The (1 1 0) surface of Rh2Ge (Fm-3m) was studied in r2SCAN, where its vacuum work function equals 4.78 eV.

Within HSE06, Sr3BiN (P63/mmc) is found to have a calculated Eg (direct) of 1.08 eV. In experiments on Sr3BiN (Pm-3m), the band gap is 0.89 eV (powder, diffuse reflectance).

Sm6TaO12 (R-3) was studied in PBEsol, on the structure from r2SCAN, where its high-frequency dielectric constant equals 8.46.

Within r2SCAN, FeIn (P4/mmm) is found to have a ΔHf of 0.24 eV/atom.

Within r2SCAN+rVV10, the (1 0 2) surface of PbMo3Te3 (Imma) is found to have a surface energy per unit area of 0.30 J m⁻².

The (1 1 0) surface of L12 VRh3 was studied in r2SCAN, where its vacuum work function equals 4.29 eV.

The (0 0 1) surface of Bi2O2Te (bismuth oxytelluride) (I4/mmm) was studied in r2SCAN, where its surface energy per unit area equals 0.44 J m⁻².

GaAl3N4 (Pmn21) (wavelength: 193, thickness: 2000, diameter: 80, bias: 5, gap: HSE06, bands: semilocal) was studied in a photodiode's simulation (drift-diffusion, with HSE06's gap and AMSET on r2SCAN's bands), where its photodiode cut-off frequency equals 14.37 GHz, its QE (λ = 193 nm) equals 100 %, its bandwidth-efficiency product equals 14.37 GHz and its saturation photocurrent density equals 1518.6 A/cm².